Simulation summary

| Compound | Space group | System | Theory | Remark | Result | experimental value |
|---|---|---|---|---|---|---|
| CrCoB$_{3}$ (chromium cobalt boride) | Cmcm | - | DFT (r2SCAN) | - | calculated band gap 0.0 eV | - |
| barium hexagallate (BaGa$_{12}$O$_{19}$) | P6$_{3}$mc | - | DFT (r2SCAN) | - | phonon MFP at 50% of cumulative κ$_{L}$ at 300 K from the Boltzmann transport equation with r2SCAN 19.7 nm; τ$_{4ph}$⁻¹/τ$_{tot}$⁻¹ for heat-carrying modes (r2SCAN-BTE, T = 300 K) 5.3 % | - |
| zinc cyanamide (ZnCN$_{2}$) | I$\bar{4}$2d | - | HSE06 with spin-orbit coupling where it matters, at 300 K | - | m*$_{DOS}$,e (HSE06) 0.78 m_0 | - |
| KAuSe$_{2}$ (potassium gold selenide) | P4/mbm | (210) surface plane | r2SCAN+rVV10 | may be polar | γ$_{surf}$ 0.5 J m⁻² | - |
| Sr$_{3}$Zn$_{2}$Bi$_{4}$ intermetallic | C2/m | (001) surface plane | r2SCAN+rVV10 | - | E$_{vac}$ − E$_{F}$ 3.6 eV | - |
| ordered Ti$_{2}$Ga$_{0.5}$Al$_{2.5}$ | P4/m | - | DFT (r2SCAN) | - | λ$_{ep}$⟨(ħω)²⟩ in r²SCAN, including any correction for spin–orbit coupling 232 meV²; r2SCAN logarithmically averaged phonon energy ħω_log, with the spin-orbit coupling correction if any 26.0 meV | - |
| RbMo3Cl7 | C2/c | - | r2SCAN+U+rVV10 | - | modulus of rigidity 7 GPa; tensile modulus 17 GPa | - |
| Ba$_{2}$Rh$_{2}$Sn intermetallic | C2/c | - | DFT (r2SCAN) | - | magnetic moment per atom 0.0 Bohr magnetons per atom | - |
| Ta4NbB6 | Cmmm | - | DFT (r2SCAN) | - | volume 11 Å3/atom | - |
| LaPdO3 | Pnma | - | phonons alone in r2SCAN, at 300 K | - | electron λ$_{mfp}$ (300 K, r2SCAN, any SOC correction applied) 1.4 nm; electron-phonon resistivity ρ$_{e}$-ph at T = 300 K 143.90 uOhm cm | - |
| BaZnCl$_{4}$ (barium zinc chloride) | Pbcn | - | DFT (r2SCAN) | - | Debye sound velocity 2.02 km/s; maximum sound velocity over all directions 3.80 km/s; min. single-crystal sound speed (all directions) 1.46 km/s; acoustic impedance Z (polycrystal) 11.9 MRayl; minimum lattice thermal conductivity at 300 K (Cahill model) 0.41 W/mK | - |
| NaCa2PrF8 | I4/mmm | - | hybrid DFT (HSE06) | 4f levels left out | calculated minimum vertical gap between the valence and conduction bands 9.24 eV | - |
| Ca3CdO4 | Pmmn | - | r2SCAN+rVV10 | - | calculated band gap 2.2 eV | - |
| TlSn2Se3 | P-3m1 | - | r2SCAN+rVV10, from the Fermi surface | - | average plasma frequency ω$_{p}$ 3.66 eV | - |
| Y$_{3}$Au$_{4}$Ga$_{7}$ intermetallic | C2/m | (20$\bar{1}$) surface plane | DFT (r2SCAN) | - | E$_{vac}$ − E$_{F}$ 4.2 eV | - |
| In$_{3}$AsP$_{2}$ | Imm2 | - | r2SCAN+rVV10 | - | density 5.06 g/cm^3; decomposition energy ΔE$_{d}$ (compound minus competing phases) 3 meV atom⁻¹; atomisation energy per atom 3.37 eV atom⁻¹ | - |
| Ta$_{2}$MoB$_{2}$ (tantalum molybdenum boride) | P4/mbm | - | DFT (r2SCAN) | - | ΔH$_{f}$ -0.8 eV atom⁻¹ | - |
| V$_{6}$AlGe (vanadium aluminum germanide) | P4/mmm | - | Meep, on r2SCAN | - | wire-grid polarisation extinction ratio for 248 nm light 26.9 dB; optical transmission through the wire-grid polarizer (WGP) at 248 nm 49 % | - |
| chalcopyrite copper aluminum ditelluride | - | - | B3LYP | - | magnetic moment per atom 0.0 Bohr magnetons per atom | - |
| ordered Mg$_{0.75}$Zn$_{0.25}$Se | P$\bar{4}$3m | - | the Bethe-Salpeter equation (on r2SCAN's bands) | - | S$_{1}$ exciton binding energy (BSE) 0.128 eV; lowest bright exciton oscillator strength for optimally polarised light 0.9 per nm³; total oscillator strength of the lowest bright exciton 0.86 per nm³; offset above S$_{1}$ of the lowest singlet exciton that is not optically dark 0.000 meV; splitting between the lowest singlet and the lowest bright exciton 0.000 meV | - |
| Pd$_{5}$Ge (palladium germanide) | C2/m | - | r2SCAN+rVV10 | - | modulus of rigidity 50 GPa; tensile modulus 137 GPa | - |
| Li$_{4}$Ti$_{5}$O$_{12}$ (lithium titanium oxide) | C2/c | - | hybrid DFT (HSE06) | - | calculated minimum vertical gap between the valence and conduction bands 4.52 eV; density 3.52 g/cm^3; decomposition energy ΔE$_{d}$ (compound minus competing phases) 0 meV atom⁻¹ | Li4Ti5O12 (alloy, Fd-3m): band gap = 3.14 eV (film, 295 K, spectroscopic ellipsometry); Li4Ti5O12 (spinel, Fd-3m): density = 3.5 g/cm³ |
| Co$_{5}$Ni intermetallic | C2/m | - | DFT (r2SCAN) | - | modulus of rigidity 94 GPa; tensile modulus 246 GPa | - |
| BiSiTe$_{3}$ | P$\bar{3}$1m | - | r2SCAN+rVV10 | - | modulus of rigidity 13 GPa; tensile modulus 32 GPa | - |
| ferric arsenate (FeAsO$_{4}$) | Imma | - | r2SCAN+U | - | calculated minimum vertical gap between the valence and conduction bands 2.57 eV | - |
| Na3Cu2FeO6 | C2/m | - | r2SCAN+U | - | bulk elastic modulus 127 GPa | - |
| Na2PtSe2 | Cmc21 | - | r2SCAN+rVV10 | - | ΔH$_{f}$ -1.0 eV atom⁻¹ | - |
| C16 copper dialuminide | - | - | DFT (r2SCAN) | - | spectral bandwidth of optical hyperbolicity 0.00 eV; C* 4; perceptual lightness L* 88.1; redness (a*) -2; b* color value (+ yellow, − blue) -3; minimum plasma frequency over polarization directions 8.52 eV | - |
| V$_{2}$B (vanadium boride) | I4/mcm | - | DFT (r2SCAN) | - | bulk elastic modulus 255 GPa | - |
| TiMo$_{3}$N$_{4}$ (titanium molybdenum nitride) | Pm$\bar{3}$m | - | DFT (r2SCAN) | - | solar-weighted absorptance of a planar surface 26 %; visible light transmittance of a film 10 nm thick 24 %; −ε$_{1}$/ε$_{2}$ at 633 nm 1.13; R at 633 nm 77 %; mean imaginary relative permittivity ε″ due to interband transitions in the 800–2500 nm range 53.5; mean absorption cross section per unit volume of a small sphere in water at wavelengths from 700 to 1350 nm 2.49 μm² per μm³ | - |
| GeSiTe$_{3}$ | P2$_{1}$/c | - | r2SCAN+rVV10 | - | density 4.98 g/cm^3; decomposition energy ΔE$_{d}$ (compound minus competing phases) 60 meV atom⁻¹; atomisation energy per atom 3.28 eV atom⁻¹ | - |
| RuSn intermetallic | P2$_{1}$3 | temperature: 300, grain: 50, mass of: Sn, mass: 72.6 | Boltzmann equation in r2SCAN, with Sn's mass set to 72.6 | - | mean phonon thermal conductivity κ$_{ph}$ for 50 nm grains at 300 K from the Boltzmann transport equation with r2SCAN force constants and an altered mass for one atomic species 3.37 W/mK | - |